- monoclinic InAlZnO4 (space group #8): r2SCAN calculated bandgap energy 2.2 eV
- orthorhombic titanium monosilicide (space group #65), (010) surface plane, 10.2 Å film: PBE calculated bandgap energy 0.0 eV; vs lab value: bulk TiSi (Pnma): band gap 0 eV (metallic, no gap)
- monoclinic indium monoselenide: r2SCAN calculated bandgap energy 1.4 eV; vs lab value: InSe (γ, R3m): band gap 1.25 eV (single crystal, 298 K, PL peak energy, exfoliated multilayer flake about 20 nm thick, photoluminescence)
- 1T-tin diselenide (space group #164): TPSS calculated bandgap energy 0.4 eV; vs lab value: band gap 1.0 eV
- trigonal NiAs2O6 (space group #162), (11-20) surface plane, 9.7 Å film: PBE (remark: doubtful) calculated bandgap energy 0.9 eV
- rhombohedral MgZn3O4 (space group #160), (11-20) surface plane, 8.1 Å film: PBE calculated bandgap energy 1.6 eV; vs lab value: MgZn3O4 (alloy, P63mc): band gap 3.83 eV (film, optical absorption)
- ScP (space group P63/mmc), (11-20) surface, 5.5 Å film: r2SCAN (remark: doubtful: so small a gap may close between the k-points) calculated bandgap energy 0.1 eV; vs lab value: bulk ScP (Fm-3m): band gap 1.1 eV
- rhombohedral BaSrNF (space group #160): PBE+D4 calculated bandgap energy 1.6 eV
- monoclinic In2Ga4PSb5 (space group #6): RPBE calculated bandgap energy 0.0 eV
- vacancy-ordered double perovskite cesium hexachloroplumbate(IV) (space group #225), (110) surface plane, 7.7 Å film: PBEsol calculated bandgap energy 1.6 eV
- rhombohedral CoAg (space group #166), (11-20) surface plane, 6.8 Å film: PBE calculated bandgap energy 0.0 eV
- niobium monoxide, (110) slab, about 8 Å thick, with Ru for the outermost Nb: PBE calculated bandgap energy 0.0 eV
- AlSb (space group F-43m), (110) surface, 17.5 Å film: RPBE calculated bandgap energy 0.7 eV; vs lab value: bulk AlSb (F-43m): band gap 1.6 eV
- Ba2TiSnO6 (space group P4/mmm): BLYP calculated bandgap energy 2.5 eV
- monoclinic Sc2Sb2SeTe5 (space group #8), 2D sheet, 1 layer: PBEsol calculated bandgap energy 0.2 eV
- orthorhombic lead iodide (space group #64), 2D sheet, 4 layers: HSE06@PBE calculated bandgap energy 2.9 eV; vs lab value: PbI2 (R-3m): band gap 2.8 eV (film, 2 layers, scanning tunnelling spectroscopy)